Calculated properties

crystal; symmetry; system; expt.; method; theoretical min. direct gap [eV]
SiO2; Pna21; (100) surface, 10.3 Å film; bulk SiO2 (P42/mnm): optical gap 8.75 eV (single crystal, 290 K, optical absorption threshold); HSE06@PBE; 4.168
greenockite (CdS); -; -; band gap 2.42 eV (bulk); HSE06@PBE; 1.975
β-Sn3N4; P63/m; -; Sn3N4 (γ, spinel, Fd-3m): band gap 1.55 eV; r2SCAN meta-GGA; 0.524
PbSeO3; P21/m; -; band gap 3.17 eV; HSE06@PBE; 3.941